DFT results

compound  symmetry  system  experimental value  functional  remark  work function φ [eV]
W4Re  R-3m  (0001) surface, 4.5 Å film  -  DFT-PBEsol  -  3.96
GeSi3C3Sn  R3m  (11-20) surface, 5.0 Å film  -  DFT-PBEsol  -  4.58
CaAgZn  C2/m  (001) surface, 5.3 Å film  -  optB88-vdW  -  2.08
Ru2PtNi  Pmmm  (110) surface, 4.3 Å film  -  optB86b-vdW  -  5.48
rock-salt titanium nitride (001) surface  Fm-3m  d_slab = 16.8 Å  TiN (Fm-3m): work function = 4.5 eV (approximate value)  DFT-PBE  -  2.90
CsCl-type cobalt aluminide (110) surface  -  d_slab = 8.0 Å  -  DFT-PBE  -  4.67
delta′-niobium nitride (10-10) surface  -  d_slab = 7.8 Å  NbN (phase not stated): work function = 3.92 eV  rev-vdW-DF2  -  3.88
SnCuAg2 (010) surface  P21/m  d_slab = 4.6 Å  -  rev-vdW-DF2  -  4.54
zinc-blende FeN  F-43m  (110) surface, 10.5 Å film  -  DFT-PBE  -  4.98
gallium telluride  -  neutral Ga monovacancy (site 3 of 3) in a sheet, calculated in a cell of 36 atoms  -  PBE+D3  -  5.03
tin diselenide  -  neutral Sn monovacancy in a sheet, calculated in a cell of 36 atoms  -  PBE+D3(BJ)  -  6.01
Al4Ni (001) surface  I4/m  d_slab = 5.8 Å  -  DFT-PBE  -  4.44
trigonal tellurium (10-11) surface  P3121  d_slab = 19.2 Å  Te (A8, P3121): work function = 4.76 eV (photoelectric)  HSE06+D3(BJ)  -  4.97
ReWS4  Cm  atomically thin sheet, 2-layer slab  -  PBE+D3(BJ)  -  4.23
TaTiSi4 (110) surface  F222  d_slab = 4.2 Å  -  DFT-PBE  -  4.08
beta-ruthenium tetraphosphide (001) surface  P-1  d_slab = 4.6 Å  -  DFT-PBE  -  4.96
orthorhombic PtSi  Pnma  (100) surface, 8.4 Å film  PtSi (Pnma): work function = 4.97 eV  DFT (LDA)  -  5.19
lead  -  (0001) slab, approximately 15 Å thick, with Sb on the outermost Pb sites  -  DFT-r2SCAN  -  4.61
C11b Zr2Cu (001) surface  -  d_slab = 5.5 Å  -  DFT (LDA)  -  4.06
ordered Ta0.5Nb0.5Al3 (010) surface  C2/m  d_slab = 5.7 Å  -  DFT-PBE  -  4.11
NbSe2  R-3m  sheet, 1 layer  NbSe2 (P63/mmc): work function = 5.9 eV  PBE+D3(BJ)  -  4.92
TiSTe  P3m1  atomically thin sheet, 1L  -  rVV10  -  5.14
L10 AuPd (110) surface  -  d_slab = 8.0 Å  -  DFT-r2SCAN  -  5.31
NiSi2  -  (111) film, about 12 Å thick, with Ti for the outermost Si  -  DFT-PBEsol  -  3.37
CuAl  -  (10-10) slab, ≈7-Å-thick layer, film plane {211} in the underlying cubic frame, outermost Cu exchanged for Ru  -  DFT-PBE  -  4.19
β-tin silicon (001) surface  -  d_slab = 10.5 Å  Si (Fd-3m): work function = 4.8 eV (single crystal, (001) face, clean 2x1 reconstructed surface, doping below 1e18 cm-3, photoemission yield spectroscopy)  DFT-PBEsol  -  4.40
Mg3Au  -  (0001) film, about 8 Å thick, with Mn for the outermost Mg  -  DFT (LDA)  -  3.96
CuSnO2  P4mm  atomically thin sheet, 2-layer slab  -  revPBE+D3(BJ)  doubtful  5.09
PtZrSi2 (100) surface  Pmn21  d_slab = 8.1 Å  -  DFT (LDA)  -  4.39
ordered In0.5Ga0.5N (11-20) surface  R-3m  d_slab = 9.4 Å  -  LAK  -  4.83
CrVCl6  -  atomically thin sheet  -  DFT-PBE  -  5.82
BiLiPd2 (110) surface  Fm-3m  d_slab = 4.6 Å  -  DFT-PBE  -  3.49